{"formula": "Sn6H16O4P2", "sg": "P-1", "case": "+1.5% biaxial strain in the (100) plane", "xc": "rVV10", "remark": "doubtful: it relaxed to a cell whose proportions differ from the given one's by over 8%", "volume [A^3/atom]": 15.2}
{"formula": "ordered Ta₀.₅Nb₀.₅N", "sg": "P3̄m1", "xc": "PBEsol", "volume [A^3/atom]": 10.6}
{"formula": "Co1 Ta2", "sg": "I4/mcm", "case": "-1.5% uniaxial strain along [110]", "xc": "EAM (force field)", "volume [A^3/atom]": 15.7, "measured": "unstrained Co1 Ta2 (I4/mcm): volume 15.49 Å³/atom (diffraction)"}
{"formula": "Ca1 Zn1", "sg": "Cmcm", "xc": "r2SCAN", "volume [A^3/atom]": 26.2}